Formula, Space group, Case, Method, Result, experiment
RbAsS2, Cc, -1% biaxial strain in the (010) plane, DFT (r2SCAN), lattice constant a 12.99 Å; lattice constant b 6.635 Å; lattice constant c 6.180 Å; density 2.932 g/cm³; mean distance to the nearest neighbour 2.457 Å; shortest distance from Rb to its first shell of neighbours 3.197 Å, -
Ga5PAs4, R3m, -, DFT (r2SCAN), lattice constant a 3.977 Å; lattice constant c 48.69 Å; density 5.074 g/cm³; mean distance to the nearest neighbour 2.423 Å, -
Ba2F2ClBr, P4mm, -, DFT (r2SCAN), lattice constant a 4.461 Å; lattice constant c 7.366 Å; density 4.849 g/cm³; mean distance to the nearest neighbour 2.879 Å, -
C49 ZrSi2, -, at a pressure of 12 GPa, DFT (r2SCAN), lattice constant a 3.609 Å; lattice constant b 14.29 Å; lattice constant c 3.596 Å; density 5.279 g/cm³; mean distance to the nearest neighbour 2.520 Å; shortest distance from Si to its first shell of neighbours 2.363 Å, "ZrSi2 (Cmcm): a = 3.706, b = 14.735, c = 3.672 Å (diffraction, on the paper's own axes); ZrSi2 (Cmcm) at ambient pressure: density 4.7 g/cm³"
SnSi3Ge4, P3m1, -, DFT (r2SCAN), lattice constant a 4.013 Å; lattice constant c 13.25 Å; density 4.435 g/cm³; mean distance to the nearest neighbour 2.441 Å; shortest distance from Si to its first shell of neighbours 2.410 Å; longest distance from Si to its first shell of neighbours 2.605 Å, -
SrNiSn3, Fmm2, -, DFT (r2SCAN), lattice constant a 6.687 Å; lattice constant b 6.696 Å; lattice constant c 10.96 Å; density 6.800 g/cm³; mean distance to the nearest neighbour 2.708 Å; mean distance from Sn to its nearest neighbour 2.541 Å, -
Cu2PS4, I-42m, (001) in-plane biaxial strain of +1.2%, DFT (r2SCAN), lattice constant a 5.542 Å; lattice constant c 8.888 Å; density 3.483 g/cm³; mean distance to the nearest neighbour 2.120 Å; shortest distance from S to its first shell of neighbours 2.058 Å; longest distance from S to its first shell of neighbours 2.277 Å, -
Hg5ZnSe2Te4, P3m1, -, DFT (r2SCAN), lattice constant a 4.503 Å; lattice constant c 22.08 Å; density 7.437 g/cm³; mean distance to the nearest neighbour 2.712 Å, -
Hf6TeSe3, Amm2, +0.5% biaxial strain in the (001) plane, r²SCAN+D3(BJ), lattice constant a 5.071 Å; lattice constant b 5.070 Å; lattice constant c 17.29 Å; density 10.72 g/cm³; mean distance to the nearest neighbour 2.765 Å; shortest distance from Te to its first shell of neighbours 2.885 Å, -
Na2AcYSe4, P2/m, -, DFT (r2SCAN), lattice constant a 7.390 Å; lattice constant b 4.318 Å; lattice constant c 7.503 Å; density 4.995 g/cm³; mean distance to the nearest neighbour 2.975 Å; β of the conventional cell 109.8 °, -
Cd2Hg2SeS2Te, Pm, -, DFT (r2SCAN), lattice constant a 7.081 Å; lattice constant b 4.342 Å; lattice constant c 7.492 Å; density 6.464 g/cm³; mean distance to the nearest neighbour 2.610 Å; β of the conventional cell 90.08 °, -
half-Heusler MgPtSb, F-43m, -, DFT (r2SCAN), lattice constant a 6.288 Å; density 9.113 g/cm³; mean distance to the nearest neighbour 2.723 Å; mean distance from Mg to its 4 nearest neighbours 2.723 Å, a = 6.263 Å (filled zincblende type)
GeBiTe2Se, C2, (001) in-plane biaxial strain of +0.5%, r²SCAN+D3(BJ), lattice constant a 7.246 Å; lattice constant b 12.45 Å; lattice constant c 7.210 Å; density 6.291 g/cm³; mean distance to the nearest neighbour 2.588 Å; shortest distance from Ge to its first shell of neighbours 2.382 Å, -
A15 V3Si, Pm-3n, +0.8% uniaxial strain along [111], DFT (r2SCAN), lattice constant a 4.681 Å; density 5.857 g/cm³; mean distance to the nearest neighbour 2.410 Å; shortest distance from Si to its first shell of neighbours 2.616 Å; longest distance from Si to its first shell of neighbours 2.618 Å; mean transverse strain -0.298 %, "unstrained V3Si (A15, Pm-3n): density 5.7 g/cm³; unstrained V3Si (Pm-3n): a = 4.712 Å"
2H-TaS2, -, -, r²SCAN+D3(BJ), lattice constant a 3.320 Å; lattice constant c 12.11 Å; density 7.044 g/cm³; mean distance to the nearest neighbour 2.466 Å; shortest distance from S to its first shell of neighbours 2.466 Å; longest distance from S to its first shell of neighbours 2.466 Å, "a = 3.314 Å (hexagonal), density 6.86 g/cm³ (hexagonal)"
ZnIn2S2Se2, P1, -, hybrid DFT (HSE06), lattice constant a 5.630 Å; lattice constant b 5.672 Å; lattice constant c 6.941 Å; density 4.692 g/cm³; mean distance to the nearest neighbour 2.432 Å; shortest distance from Se to its first shell of neighbours 2.483 Å, -